DFT results

crystal	space group	case	method	remark	result	lab value
AsCaFe2P	I4mm	(1 0 0) surface, 7.7 Å film	DFT-PBEsol	doubtful	work function 4.16 eV	-
TlGaTe2 (thallium gallium telluride)	I4/mcm	-	DFT-PBEsol	-	formation energy -0.33 eV per atom	-
FeB	Pnma	-	DFT-PBE	-	net magnetic moment 0.56 μB per atom	saturation moment per atom = 0.56 μB (FeB type, bulk magnetic measurements)
Co2PtPd intermetallic	Pmmm	(1 1 0) surface, 8.7 Å film	DFT-PBE	-	density of states within about 0.2 eV of the Fermi level 1.266 states/eV per atom; spin polarisation near the Fermi level -72.20 %; largest spin moment on one atom 1.967 μB	-
IrRh2Al3 intermetallic	C2/m	(0 0 1) surface, 12.6 Å film	DFT-PBE	-	density of states within about 0.2 eV of the Fermi level 0.286 states/eV per atom	-
BrINbO	C2	ultrathin sheet, 1 layer	PBE+D3(BJ)	-	ionization potential 5.33 eV	-
Ge4Te3Se	-	sheet	hybrid DFT (HSE06)	-	electron affinity 3.18 eV	-
Zn5HgS6 (zinc mercury sulfide)	Pm	-	MACE-MPA-0+D3(BJ) (machine-learned potential)	-	bulk modulus 74 GPa	-
Zr	Fm-3m	(001) surface, 4.5 Å film	DFT (LDA)	-	density of states within about 0.2 eV of the Fermi level 1.483 states/eV per atom	-
VSn4S10 (vanadium tin sulfide)	C2/m	-	PBE+D3(BJ)	-	formation energy -0.57 eV per atom	-
TiMo3N2 (titanium molybdenum nitride)	Imm2	substitutional In impurity at the Mo site (site 3 of 3), 16.7% In	DFT-PBE	-	lattice constant a 4.206 Å; lattice constant b 4.440 Å; lattice constant c 8.112 Å; mean distance from the doped site to its 3 nearest neighbours 2.343 Å; change in volume per atom 4.928 %	-
bcc Na	-	-	DFT (LDA)	-	density of states within about 0.4 eV of the Fermi level 0.438 states/eV per atom; shear modulus (Hill average) 3.26 GPa; Young's modulus (Hill average) 8.74 GPa; elastic constant C11 10.39 GPa; elastic constant C12 8.33 GPa; elastic constant C44 6.71 GPa	shear modulus = 2.53 GPa (bcc, 298 K), Young's modulus = 6.8 GPa (bcc, 298 K), C11 = 7.4 GPa (bcc, 298 K), C12 = 6.33 GPa (single crystal, 298 K), C44 = 4.2 GPa (cubic, single crystal, 298 K, adiabatic)
CaAl2PbSi (calcium aluminum lead silicide)	P3m1	(11-20) surface, 4.3 Å film	DFT-PBE	-	ionization potential 4.25 eV	-
ordered WS1.25Se0.75	P3m1	neutral W self-interstitial, 36-atom cell, from the pure elements	vdW-DF-cx	doubtful: it includes the strain energy of another functional's geometry	formation energy 3.50 eV	-
monoclinic O2Zr	-	(0 1 0) surface, 5.2 Å film	rigid-ion Morse (force field)	-	surface energy 3.77 J/m²	O2Zr (monoclinic, P21/c): mean surface energy = 2.9 J/m² (surface enthalpy, hydrated surface, averaged over facets, calorimetry on nanoparticles)
Cs4SnPb3I12	I4/m	-	AM05	doubtful: it includes the strain energy of another functional's geometry	energy of mixing from CsSnI3 and CsPbI3 in the P4/mbm structure 0.602 meV/atom	-
MgZnO2	P3m1	-	DFT (r2SCAN)	-	volume 11.8 Å³ per atom	-
ordered Hf0.6Zr0.4N	C2/m	neutral N self-interstitial, 30-atom cell, from the pure elements	MACE-MPA-0 (machine-learned potential)	-	formation energy 2.77 eV	-
Ge-I	-	(1 1 0) surface, 10.1 Å film, hydrogen-capped	DFT-PBEsol	-	ionization potential 4.34 eV	-
CaHfO2Te	I4mm	(1 0 0) surface, 7.6 Å film	DFT (r2SCAN)	doubtful: it includes the strain energy of another functional's geometry	surface energy 0.67 J/m²	-
Cu	-	(110) film, about 10 Å thick, with Fe for the outermost Cu	DFT-PBEsol	-	mean distance to the nearest neighbour 2.488 Å; height between the outermost atoms 8.762 Å; distance from a replaced site to the nearest atom of the rest of the film 2.473 Å	-
S	Cmmm	-	SevenNet-l3i5 (machine-learned potential)	-	volume 17.0 Å³ per atom	S (Fddd): volume = 25.76 Å³/atom (298 K, diffraction)
Ca2AsCl	P3m1	S substituting for Cl, 1 in 9	LAK	doubtful: it includes the strain energy of another functional's geometry	substitution energy 1.72 eV	-
ordered Hf0.25Zr0.75O2	P-4m2	-	hybrid DFT (HSE06)	-	computed widest gap near the Fermi level 5.814 eV; computed gap between filled and empty levels 5.814 eV	-
ordered Mg0.6Zn0.4O	Immm	(0 1 0) surface, 8.6 Å film	MACE-MPA-0 (machine-learned potential)	-	surface energy 0.71 J/m²	-
Ag3Sn intermetallic	Pmmn	(1 0 0) surface, 7.2 Å film	revPBE	doubtful: it includes the strain energy of another functional's geometry	surface energy 0.37 J/m²	-
NiAl intermetallic	R-3m	(10-10) surface, 6.3 Å film	DFT (r2SCAN)	doubtful: it includes the strain energy of another functional's geometry	surface energy 1.61 J/m²	-
GaAs (gallium arsenide)	I-4m2	substitutional Cd impurity at the Ga site, under -3% of biaxial strain in the (001) plane, 1 in 16	DFT-PBEsol	doubtful	lattice constant c 5.920 Å	-
ZrNbO4 (zirconium niobium oxide)	P-4m2	substitutional Hf impurity at the Zr site, 1 in 4	DFT (r2SCAN)	-	lattice constant a 3.570 Å; lattice constant c 5.121 Å; mean distance from the doped site to its 4 nearest neighbours 2.037 Å; change in volume per atom -0.390 %	-
CHf3N2	I4/mmm	(0 0 1) surface, 20.7 Å film	DFT-PBE	-	work function 2.33 eV	-
YScGa2O6 (yttrium scandium gallium oxide)	R3	-	revPBE	-	formation energy -2.45 eV per atom	-
MgAg3 intermetallic	I4/mmm	(1 0 0) surface, 4.1 Å film	DFT-PBE	-	work function 3.91 eV	-